Simulation summary

According to r2SCAN, rhombohedral ScGeS₃ (R3̄) has an energy of formation of -1.2 eV per atom.
At the r2SCAN+rVV10 level, monoclinic Li₃B₁₃N₁₃ (Pm) shows a density of 2.23 g/cm³, an energy above competing phases of 25 meV/atom, a cohesive energy of 6.40 eV/atom and a states at Fermi level of 0.04 per eV per atom.
At the r2SCAN level, the (001) surface of BaLaMgSbO6 (Pc) (remark: may be polar) shows a surface energy of 1.4 J/m².
At the r2SCAN+rVV10 level, tetragonal K-Nb-Bi compound KNb₇Bi₂ (P4/nmm) shows a density of 7.20 g/cm³, an energy above competing phases of 56 meV/atom, a cohesive energy of 5.41 eV/atom and a states at Fermi level of 0.70 per eV per atom.
According to r2SCAN, SrCaScTaO6 (Pc) has a shear modulus of 94 GPa and a Young's modulus of 236 GPa.
At the r2SCAN level, Y3BiO3 (Pm-3n) shows a density of 6.63 g/cm³, an energy above competing phases of 116 meV/atom and a cohesive energy of 6.27 eV/atom.
According to r2SCAN+D4, trigonal bismuth telluride (Bi₇Te₅) (P3̄m1) has a mean surface energy of the equilibrium shape of 0.29 J/m², a share of the equilibrium shape on its main form of face of 46 %, a flatness of the equilibrium shape of 1.94, an elongation of the equilibrium shape of 1, a sphericity of the equilibrium shape of 0.84 and a formation energy of a 5 nm particle of -0.073 eV per atom.
According to r2SCAN, La2CeYTi2O10 (Pm) (remark: the magnetic order is undecided) has a net moment of 0.1 μB per atom.
According to HSE06, RuC (F-43m) has a computed least direct gap of 1.76 eV.
At the a learned potential, on slabs that it relaxed and DFT didn't level, cubic indium gallium antimonide (InGa₃Sb₄) (P4̄3m) shows a mean surface energy of the equilibrium shape, from slabs that a learned potential relaxed and DFT didn't of 0.67 J/m², a share of the equilibrium shape on its main form of face, from slabs that a learned potential relaxed and DFT didn't of 90 %, a flatness of the equilibrium shape, from slabs that a learned potential relaxed and DFT didn't of 1, an elongation of the equilibrium shape, from slabs that a learned potential relaxed and DFT didn't of 1 and a sphericity of the equilibrium shape, from slabs that a learned potential relaxed and DFT didn't of 0.93.
At the r2SCAN level, the (112̄3) rhombohedral Zr-W-Re compound Zr₂W₃Re surface (R3̄m) shows a surface energy of 3.2 J/m².
According to r2SCAN+rVV10, the (32̄1̄2) rhombohedral Ba₆BiAl(BO₃)₆ surface (R3̄) (remark: about 0.6 eV less on a face of like energy) has a semilocal ionisation energy of 5.45 eV and a semilocal electron affinity of 0.95 eV.
At the r2SCAN level, the (103̄) monoclinic ZnGaAl₂SiN₅ surface (P2₁) shows a surface energy of 2.0 J/m².
At the r2SCAN level, a neutral vacant Sc site (VSc) in tetragonal scandium cobalt gallium silicide (Sc₉Co₄Ga₂Si) (P4/mmm) (Sc-rich) shows a defect formation energy of 0.0 eV.
According to r2SCAN, the (112̄0) hexagonal Y-Th-Cu-Be compound YThCu₆Be₄ surface (P6/mmm) has a surface energy of 1.8 J/m².
At the HSE06 level, zinc-blende CdTe (F-43m) shows a volume of 36 Å³ per atom. In the lab, it shows a volume of 34.01 Å³/atom (diffraction).
At the r2SCAN+rVV10 level, a (211) slab of orthorhombic sodium nickel germanide (Na₂Ni₃Ge₅) (Ibam) (no spin) shows a work function of 4.0 eV.
According to HSE06, Ba2ThZrO6 (P21/c) has a computed least direct gap of 5.45 eV and a computed band gap with spin-orbit coupling of 5.20 eV.
According to r2SCAN, monoclinic RbTa₈B₂Te₈ (Cm) has a mean surface energy of the equilibrium shape of 0.12 J/m², a share of the equilibrium shape on its main form of face of 37 %, a flatness of the equilibrium shape of 1.51, an elongation of the equilibrium shape of 7.17 and a formation energy of a 5 nm particle of -0.570 eV per atom.
At the r2SCAN level, the (221) tetragonal Pt-Cu-Al compound Pt₂CuAl surface (P4/mmm) shows a surface energy of 2.0 J/m².
According to r2SCAN+U, W2O3(PO4)2 (Pnma) has a volume of 13 Å³ per atom.
At the HSE06 level, CuP2 (P21/c) shows a computed least direct gap of 1.55 eV.
At the r2SCAN level, the (100) surface of ScHf3C4 (Pm-3m) (remark: on the ScHfC2 side of (100), with the saddle 0.16 eV below the gas) shows a barrier to splitting gaseous NH3 in r2SCAN of 0.00 eV.
At the r2SCAN level, orthorhombic Ta₃SiN (Cmcm) shows a density of 14.00 g/cm³, an energy above competing phases of 84 meV/atom, a cohesive energy of 7.51 eV/atom and a states at Fermi level of 0.33 per eV per atom.